DFT results

Mo3NbV2S12, two-dimensional crystal by DFT (PBE) (remark: doubtful) -> D(E) averaged from about 0.4 eV below to about 0.4 eV above E_F 0.477 states/eV per atom
ZnSiO3 (zinc metasilicate) (space group C2/m, no. 12), (100) face, 5.9 Å film by DFT (PBEsol) -> average nearest-neighbor distance 1.809 Å, geometric slab thickness excluding atomic radii 4.063 Å, minimum interatomic distance 1.712 Å
ordered Mg0.2Zn0.8O (space group I-4, no. 82), (100) face, 14.4 Å film by r2SCAN meta-GGA (remark: doubtful: it includes the strain energy of another functional's geometry) -> surface formation energy 1.9 J m⁻²
TiMoS2Se2 (space group P-6m2, no. 187) by PBE+D3(BJ) -> D(E) averaged from about 0.4 eV below to about 0.4 eV above E_F 0.386 states/eV per atom
ordered Sc0.6Al0.4N (space group C2/m, no. 12), Y on the Sc site (site 2 of 2), 1 in 9 by DFT (PBEsol) -> unit-cell edge length a 10.16 Å, unit-cell parameter b 3.065 Å, lattice constant c 7.546 Å, ⟨d_NN⟩ (dopant site, 6-fold coordination) 2.286 Å, relative change in volume per atom 2.186 %
cubic strontium titanium oxide by optB88-vdW -> isotropic aggregate V_P 8.122 km s⁻¹, polycrystalline transverse sound velocity 4.776 km s⁻¹, θ_D from the mean sound velocity 686.4 K [experimental value: longitudinal speed of sound = 8.029 km/s (perovskite, cubic, 298 K, Hill average of single-crystal constants, ultrasonic pulse), transverse speed of sound = 4.778 km/s (perovskite, 298 K, Hill average of single-crystal elastic constants, ultrasonic pulse), Debye temperature = 689.6 K (perovskite, 298 K, from elastic constants, from room-temperature elastic constants)]
L12 LaSn3 (space group Pm-3m) by DFT (PBEsol) -> atomic volume 26 Å^3/atom [experimental value: volume = 27.34 Å³/atom (diffraction)]
ordered Ga1.5Al0.5O3 (space group R3, no. 146) by DFT (PBEsol) -> theoretical largest energy gap near the Fermi level 3.296 eV, theoretical E_gap (HOMO-LUMO) 3.296 eV [experimental value: Ga1.5Al0.5O3 (alloy, monoclinic beta, C2/m): band gap = 5.15 eV (film, XPS energy loss onset)]
InSe (indium(II) selenide) (space group R3m, no. 160), two-dimensional crystal, 3 layers by optB86b-vdW -> CBM depth below vacuum 4.9 eV [experimental value: InSe (layered, R3m): electron affinity = 4.45 eV (few layers)]
Pb3Sn2SeTe4 (space group I4mm) by PET-OMAD-S (machine-learned potential) -> E_form -0.4 eV atom⁻¹
rutile chromium(IV) oxide (space group P42/mnm, no. 136) by DFT (PBE) -> D(E) averaged from about 0.2 eV below to about 0.2 eV above E_F 0.242 states/eV per atom, spin polarization near the Fermi level 100 %, largest local magnetic moment (spin contribution) 2.105 μB
Al3As2Sb (space group P3m1), (11-20) surface, 6.2 Å film by r2SCAN meta-GGA -> surface formation energy 0.8 J m⁻²
α-tungsten monoboride, (110) face, 5.6 Å film by DFT (PBE) -> average nearest-neighbor distance 2.075 Å, geometric slab thickness excluding atomic radii 4.495 Å, minimum interatomic distance 1.823 Å
In2AlPAs2 (space group Imm2, no. 44), (010) face, 12.5 Å film by r2SCAN meta-GGA -> CBM depth below vacuum 3.8 eV
TaW2 (space group Fmmm, no. 69), (001) face, 20.3 Å film by DFT (PBE) -> surface formation energy 3.2 J m⁻²
In3Al2PAs4 (space group R3m, no. 160), (11-20) face, 6.3 Å film by DFT (PBEsol) (remark: doubtful: it includes the strain energy of another functional's geometry) -> surface formation energy 0.7 J m⁻²
TaMo (space group Cmmm), (010) surface, 9.2 Å film by EAM (force field) -> surface formation energy 2.2 J m⁻²
InGa3Al2P2As4 (space group Pm, no. 6) by HSE06@PBE -> theoretical band-gap energy 1.7 eV
BaZnAsF (space group P4/nmm, no. 129), neutral F monovacancy, 32-atom cell by r2SCAN meta-GGA -> theoretical largest energy gap near the Fermi level 0.461 eV, theoretical E_gap (HOMO-LUMO) 0.000 eV
ScNbS4 (space group P2/m, no. 10), two-dimensional crystal, 1 layer by PBE+D3(BJ) -> D(E) averaged from about 0.2 eV below to about 0.2 eV above E_F 0.104 states/eV per atom
ordered Mg0.5Zn0.5O (space group C2, no. 5), neutral O monovacancy (next to 2 Mg and 2 Zn), 36-atom cell, from the pure elements by DFT (PBEsol) -> defect formation energy 4.9 eV
rock-salt HfC (space group Fm-3m), (110) surface, 19.4 Å film by DFT (PBE) -> WF 3.5 eV [experimental value: HfC (Fm-3m): work function = 3.4 eV]
Mo2SSe3 (space group P3m1), I substituting for S, 1 in 4 by PBE+D3(BJ) -> unit-cell edge length a 3.262 Å, lattice constant c 12.81 Å, ⟨d_NN⟩ (dopant site, 3-fold coordination) 2.759 Å, relative change in volume per atom 3.106 %
ZrCl3 (zirconium(III) chloride) (space group P63/mcm, no. 193), neutral Cl self-interstitial, 24-atom cell, Cl-rich by r2SCAN+D3(BJ) -> defect formation energy -0.9 eV
Sn2S3Se (space group Imm2), As substituting for Se, 1 in 4 by TPSS (remark: doubtful) -> cell spin magnetic moment 0.333 μB, largest local magnetic moment (spin contribution) 0.080 μB
Zr2GeSiO8 (space group I-4, no. 82), Ta on the Zr site (site 2 of 2), 1 in 4 by DFT (PBEsol) (remark: doubtful: it includes the strain energy of another functional's geometry) -> ΔE_sub 3.4 eV
BaSrHfTiO6 (space group Pmm2, no. 25) by SevenNet-0 (machine-learned potential) (remark: doubtful: the cell and its end members may not have kept one structure) -> energy of mixing ΔE_mix (reference states: BaSrTi2O6 and BaSrHf2O6, both in space group P4mm) 4.361 meV/atom
Ti2N (space group I41/amd), (001) surface, 6.5 Å film by DFT-LDA -> average nearest-neighbor distance 2.019 Å, geometric slab thickness excluding atomic radii 4.580 Å, minimum interatomic distance 1.964 Å
Pb2SeSO6 (space group Pm, no. 6) by optB88-vdW -> atomic volume 16 Å^3/atom
ordered Ge0.75Si0.25 (space group R-3m, no. 166), neutral Ge self-interstitial, 32-atom cell, Si-rich by DFT (PBE) -> defect formation energy 3.0 eV
ordered Ge0.25Si0.75 (space group P2/m, no. 10), (001) face, 13.4 Å film, hydrogen-capped by revPBE -> VBM depth below vacuum 4.4 eV
In4Ga2As5Sb (space group P3m1, no. 156) by PET-OMat-S (machine-learned potential) -> polycrystalline shear modulus in the Voigt-Reuss-Hill approximation 26.50 GPa, VRH Young's modulus 67.26 GPa, C11 88.21 GPa, C12 31.10 GPa, C13 25.20 GPa, C33 97.48 GPa